First-principles data

We ran DFT (PBE) on Cs2SnBr2I4 [Imm2] and found that its atomic volume is 46.0 Å3/atom.

When CdSnO3 [R32] (+1.5% biaxial strain in the (0001) plane) is calculated with PBE+D3(BJ), the atomic volume is 13.6 Å3/atom.

We ran DFT (PBEsol) on L12 trinickel aluminide (+1.6% uniaxial strain along [001]) and found that its atomic volume is 10.9 Å3/atom.

We ran PET-OMat-S+D3(BJ) (machine-learned potential) on Zr3GeO8 [I-42m] (+1.6% biaxial strain in the (001) plane) and found that its atomic volume is 11.3 Å3/atom. Experimentally, unstrained Zr3GeO8 (I-42m) has a volume of 10.91 Å³/atom (diffraction).